| compound | symmetry | system | measured | functional | remark | result |
|---|---|---|---|---|---|---|
| NaAg2BiCl6 | R3 | - | - | TM | doubtful: it includes the strain energy of another functional's geometry | ΔH$_f$ -1.00 eV per atom |
| tetragonal KNbO$_3$ | - | -1% strain applied along the [001] axis | unstrained KNbO3 (orthorhombic perovskite, Amm2): highest zone-centre phonon = 600 cm⁻¹ (ceramic, 300 K, Raman) | r2SCAN | without LO-TO splitting | top zone-centre optical mode 601 cm-1 |
| rhombohedral Co$_2$LaMn | R$\bar{3}$m | - | - | PBEsol | without LO-TO splitting | top zone-centre optical mode 274 cm-1 |
| monoclinic Ag$_2$Cu$_3$Ni | P2/m | - | - | SevenNet-l3i5 (machine-learned potential) | - | bulk modulus 126 GPa |
| orthorhombic Lu$_3$O$_4$S$_3$Sc | Amm2 | - | - | MACE-MPA-0+D3(BJ) (machine-learned potential) | - | ΔH$_f$ -3.08 eV per atom |
| HfNi5 | Cmmm | - | - | PBEsol+SOC | - | mean density of states in a window of roughly ±0.2 eV centred on E$_F$ 1.012 states/eV per atom |
| orthorhombic CNNb$_3$Ta | Imm2 | - | - | PBEsol | doubtful | electron-phonon mass enhancement parameter λ 1.099; electron mean free path (EMFP) at 300 K 1.307 nm |
| hexagonal C$_5$V$_2$W$_3$ | P$\bar{6}$m2 | - | - | PBEsol+DMFT | - | calculated electronic band gap 0.00 eV |